Simulation summary

When AgAlS2 (Pna21) is calculated with r2SCAN, the computed minimum direct energy gap is 2.674 eV. In the lab, AgAlS2 (I-42d) shows a band gap of 3.13 eV (single crystal, room-temperature gap).

We ran TASK on SrMnSn (No. 129) (remark: not the ground state) and found that its magnetic moment per atom is 1.6 μB/atom.

When Mg2HgZn5Se8 (No. 156) (+3% strain applied along the [11-20] axis) is calculated with PBEsol, the computed minimum direct energy gap is 0.450 eV.

When NiAu4In (No. 123) is calculated with LDA, the volume per atom is 16 Å³ per atom.

When calcite-type cadmium(II) carbonate (at a pressure of 6 GPa) is calculated with PBEsol, the G_VRH is 38.00 GPa, the Young's modulus E in the Hill approximation is 104.0 GPa, the elastic modulus C11 is 235.6 GPa, the elastic modulus C12 is 134.3 GPa and the elastic modulus C13 is 108.3 GPa.

When B2 CoGa (Pm-3m) (+3% biaxial strain in the (111) plane) is calculated with WC, the density of states within about 0.2 eV of the Fermi energy is 0.755 states/eV per atom and the mean magnitude of the group velocity on the Fermi surface is 2.538 10⁵ m/s.

We ran HSE06 on Cu4Zn2Sn2Se7S (No. 1) (remark: doubtful: it includes the strain energy of another functional's geometry) and found that its mixing enthalpy with respect to Pmn21 Cu2ZnSnS4 and Pmn21 Cu2ZnSnSe4 is 3.407 meV per atom.

When Ti2HgCl4 (No. 12) (at a pressure of 2 GPa) is calculated with r2SCAN+D3(BJ), the computed bandgap energy is 0.2 eV.